Compound & Symmetry & System & Method & Remark & Result & measured \\
\hline
NaKNiF$_{4}$ & I4mm & biaxial ε$_{∥}$ = +1.2%, (001) plane & LDA+U & - & largest single-site spin moment (m$_{max}$) 1.756 μB & - \\
Li$_{4}$TaCo$_{3}$O$_{8}$ & R-3m & uniaxial [0001] strain of -4.5% & r2SCANh & - & largest single-site spin moment (m$_{max}$) 2.842 μB & - \\
Sr3Fe2MoO9 & C2/m & - & PBE+U & - & largest single-site spin moment (m$_{max}$) 4.250 μB & - \\
WCrO4 & Cmmm & +0.5% uniaxial strain along [001] & DFT (PBE) & - & largest single-site spin moment (m$_{max}$) 2.684 μB; strain energy per atom 0.190 meV atom⁻¹; uniaxial normal stress (compression negative) 1.029 GPa & - \\
LiCuO$_{2}$ & R-3m & - & DFT (PBEsol) & not the ground state & largest single-site spin moment (m$_{max}$) 0.927 μB & - \\
MnFe$_{2}$Al & I4/mmm & at 3 GPa & DFT (PBEsol) & - & largest single-site spin moment (m$_{max}$) 2.125 μB & - \\
Sc$_{2}$BiFeO$_{6}$ & R3 & biaxial ε$_{∥}$ = +3%, (11-20) plane & DFT-LDA & - & largest single-site spin moment (m$_{max}$) 4.063 μB & - \\
BiFeO$_{3}$ & R3m & - & LDA+U & - & largest single-site spin moment (m$_{max}$) 4.155 μB & BiFeO3 (perovskite, R3c): ordered moment 3.7 μB (for Fe, neutron diffraction) \\
Ho2O2Te & P-3m1 & - & LAK & - & largest single-site spin moment (m$_{max}$) 3.813 μB & - \\
AuInMn3O8 & Cm & - & r2SCAN meta-GGA & - & largest single-site spin moment (m$_{max}$) 3.010 μB & - \\
CrPS4 & C2/m & - & rVV10 & - & largest single-site spin moment (m$_{max}$) 2.593 μB & ordered moment 2.8 μB (for Cr, 3 K, neutron powder diffraction) \\
LiAgV2F8 & Cmcm & - & r2SCAN meta-GGA & - & largest single-site spin moment (m$_{max}$) 1.900 μB & - \\
Cs$_{2}$NaFeF$_{6}$ & Fm-3m & - & PBE+U & - & largest single-site spin moment (m$_{max}$) 4.368 μB & - \\
Li4Mn3In3O12 & F222 & - & r2SCAN meta-GGA & - & largest single-site spin moment (m$_{max}$) 3.500 μB & - \\
Fe4Co8ZnGe3 & R-3m & - & DFT (PBE) & - & largest single-site spin moment (m$_{max}$) 2.890 μB & - \\
Fe$_{2}$PO$_{5}$ & Imma & - & HSE06 hybrid DFT & - & largest single-site spin moment (m$_{max}$) 3.988 μB & Fe2PO5 (Pnma): ordered moment 4.22 μB (for Fe, the larger of two iron sites, at 12.1 K) \\
Sr$_{2}$TiMnO$_{6}$ & Fm-3m & - & DFT-LDA & - & largest single-site spin moment (m$_{max}$) 2.497 μB & - \\
CsCrBr$_{3}$ & C2/m & - & DFT (PBE) & - & largest single-site spin moment (m$_{max}$) 3.487 μB & - \\
Li$_{4}$TiFe$_{3}$O$_{8}$ & C2/m & - & r2SCAN meta-GGA & - & largest single-site spin moment (m$_{max}$) 4.020 μB & - \\
calcite-type FeBO$_{3}$ & - & AFM, alternating (0001) planes & rSCAN & - & largest single-site spin moment (m$_{max}$) 4.104 μB & FeBO3 (R-3c): ordered moment 4.7 μB (for Fe, 77 K) \\
Nb$_{3}$MoS$_{8}$ & P-6m2 & - & DFT-LDA & - & largest single-site spin moment (m$_{max}$) 0.000 μB & - \\
VTaO4 & P-4m2 & at 4.5 GPa & DFT (PBEsol) & doubtful & largest single-site spin moment (m$_{max}$) 1.502 μB & - \\
MnZnTe$_{2}$ & Cm & - & mBJ & - & largest single-site spin moment (m$_{max}$) 4.223 μB & - \\
NaMn$_{4}$V$_{3}$O$_{12}$ & Im-3 & - & r2SCAN meta-GGA & - & largest single-site spin moment (m$_{max}$) 3.580 μB & - \\